Computed values

With MVS, we obtain for Co₆SiSb (P4/mmm, no. 123) a N(E) within ~0.2 eV of EF of 1.440 states/eV per atom, a spin polarization around the Fermi energy of -64.09 % and a maximum spin magnetic moment on a single atom of 1.639 μ_B.
Calculations on Au₂PBi (I-42d, no. 122) with PET-OMAD-S (machine-learned potential) yield a mean atomic volume of 23.2 Å³ per atom.
With WC, we obtain for TiIr2Al5 (I4/mmm) a N(E) within ~0.2 eV of EF of 0.416 states/eV per atom.
With HSE06 hybrid DFT, we obtain for PbSrCu₂Lu₂Te₆ (Amm2, no. 38) a density ρ of 7.357 g/cm³, an average nearest-neighbour interatomic distance of 2.826 Å, a lattice parameter a of 11.17 Å, a lattice parameter b of 4.301 Å, a cell length c of 14.45 Å and an average Te-site bond length (first coordination sphere) of 2.832 Å.
With HSE06 hybrid DFT, we obtain for Cs₄Au₂PBi (Amm2, no. 38) (fixed Cs₄Ag₂PBi cell) a computed direct band gap of 1.535 eV and a median optical transition energy E_med of 3.778 eV.
Calculations on Ir4SiGe (Pmn21) with PET-OMat-S (machine-learned potential) yield an E_form of -0.28 eV per atom.
With PET-OMat-S (machine-learned potential), we obtain for Ir3Te4 (R-3m) (-1.6% biaxial strain in the (11-20) plane) a mean atomic volume of 23.5 Å³ per atom.
Calculations on Ga₃InN₃As (R3m, no. 160) with GFN1-xTB (tight binding) (remark: doubtful: it relaxed to a cell whose proportions differ from the given one's by over 8%) yield an elastic modulus C11 of 114.5 GPa, an elastic modulus C12 of 81.13 GPa, an elastic modulus C13 of 49.87 GPa, an elastic modulus C33 of 180.1 GPa and an elastic modulus C44 of -52.98 GPa.
With DFT (PBEsol), we obtain for Al₂Ag₂SeS₃ (C2/m, no. 12) (fixed In₂Al₂SeS₃ cell) an average nearest-neighbour interatomic distance of 2.312 Å and an average of the 5 shortest interatomic distances from the Ag site of 2.780 Å.
With PBEsol+DMFT, we obtain for Mo2P (I4/mcm) a largest persistent d-electron local moment in the paramagnet of 0.098 μ_B, a largest instantaneous d-shell moment m_inst of 1.758 μ_B and a quasiparticle mass enhancement of 1.127.
With PET-MAD-S 1.6 (machine-learned potential), we obtain for BaAg2GeSe3S (Cm) (-1.5% biaxial strain in the (010) plane) a mean atomic volume of 25.7 Å³ per atom.
With r2SCAN meta-GGA, we obtain for RuScCa₂O₆ (C2/m, no. 12) a magnetic moment per atom of 0.30 μB/atom.
With vdW-DF2, we obtain for TlTi₂N (R3m, no. 160) a N(E) within ~0.2 eV of EF of 0.628 states/eV per atom and a Fermi velocity averaged over the Fermi surface of 2.420 10⁵ m/s.
With r2SCAN+D3(BJ), we obtain for CO2 (C2/c) (at 1.5 GPa) a harmonic mean of the directional hole effective masses of 2.944 m_e.
With HSE06 hybrid DFT, we obtain for Ba2GaNbO6 (P4/mmm) (-1.6% uniaxial strain along [100]) a mean atomic volume of 13.1 Å³ per atom.
Calculations on Sn₃Au₂Pd₃ (R-3m, no. 166) with HSE06 hybrid DFT yield a computed energy gap of 0.00 eV.
In the lab, Ni2Ge (Pnma) shows a formation enthalpy of -111 kJ/mol. Calculations on Ni2Ge (P4/nmm) with DFT (PBEsol) yield an E_form of -0.33 eV per atom.
With evGW0@r2SCAN, we obtain for C15H26O3S (P1) (at 0.5 GPa) a computed energy gap of 7.33 eV.
Calculations on tetragonal RhTi with WC yield a N(E) within ~0.2 eV of EF of 1.288 states/eV per atom and a Fermi velocity averaged over the Fermi surface of 3.547 10⁵ m/s.
In experiments on unstrained TiSnO3 (R-3), the band gap is 1.82 eV (powder, diffuse reflectance). Calculations on TiSnO₃ (Amm2, no. 38) (fixed GeTiO₃ cell) with HSE06 hybrid DFT yield a computed energy gap of 2.05 eV.
With vdW-DF-cx, we obtain for HfZrIn6 (P4/mmm) (remark: doubtful: it includes the strain energy of another functional's geometry) an E_form of -0.19 eV per atom.
Calculations on CoTaGe₂ (P4/nmm, no. 129) with HSE06 hybrid DFT yield a lowest zone-centre optic mode frequency (negative when imaginary) of 84.88 cm^-1.
When CB4Cl6O (R3m) is measured, the volume is 22.69 Å³/atom (292 K, diffraction). With rev-vdW-DF2, we obtain for CB₄Cl₆O (R3m, no. 160) a mean atomic volume of 21.2 Å³ per atom.
With HSE06 hybrid DFT, we obtain for ordered W₀.₇₅Mo₀.₂₅O₃ (I4mm, no. 107) (biaxial ε∥ = +1%, (110) plane) a mean atomic volume of 14.1 Å³ per atom.